Simulation summary

| Crystal | Symmetry | Case | lab value | Method | Remark | Result |
|---|---|---|---|---|---|---|
| hexagonal tungsten titanium carbide (WTiC2) | P-6m2 | - | - | PBEsol | - | formation energy -0.4 eV atom⁻¹ |
| double perovskite Cs2AgInF6 | Fm-3m | (110) surface, 6.4 Å film | - | PBE+D3 | - | ionization potential (IP) 6.1 eV |
| WMo3N2 | Imm2 | (100) surface, 4.2 Å film | - | PBEsol | - | electron work function 4.0 eV |
| AgPb | - | (110) film, about 13 Å thick, with Li for the outermost Ag | - | PBE | - | electron work function 3.6 eV |
| orthorhombic platinum nickel silicide (PtNiSi2) | Pmn2_1 | - | - | PBE | - | density of states within about 0.2 eV of the Fermi energy 0.290 states/eV per atom |
| cubic ruthenium germanide (RuGe) | Pm-3m | (110) face, 8.5 Å slab | - | r²SCAN+rVV10 | - | electron work function 4.8 eV |
| monoclinic MoSSe | Cm | neutral Mo vacancy (site 2 of 3), cell size N_atoms = 27 | MoSSe (P3m1): band gap = 1.96 eV (film, 1 layer, 13 K, scanning tunnelling spectroscopy) | PBE+D3(BJ) | doubtful: the moment doesn't fit the electron count, so bands are partly filled on this k-mesh | theoretical largest gap near E_F 0.302 eV; theoretical energy separation between the highest filled and lowest empty states 0.000 eV |
| tetragonal ordered Hf0.5Zr0.5N | P4/mmm | neutral N vacancy (next to 4 Hf and 2 Zr), 32-atom cell, chemical potentials of the pure elements | - | PET-OMat-S (machine-learned potential) | - | formation energy E_f 3.4 eV |
| rhombohedral MgCdSTe | R3m | (11-20) face, 6.5 Å slab | - | RPBE+D3 | - | ionization potential (IP) 5.6 eV |
| BiSbSeTe2 | C2/m | sheet, 3 layers | - | r2SCAN | - | theoretical E_g 0.5 eV |
| trigonal aluminum antimonide (AlSb) | P3m1 | neutral Sb vacancy, (0001)-oriented, in-plane biaxial strain of -0.75%, supercell size 36 atoms | - | LDA | - | theoretical energy separation between the highest filled and lowest empty states 0.000 eV |
| AuPb2Sn2 | Aea2 | (100) surface, 6.9 Å film | - | PBE | - | density of states within about 0.2 eV of the Fermi energy 0.538 states/eV per atom |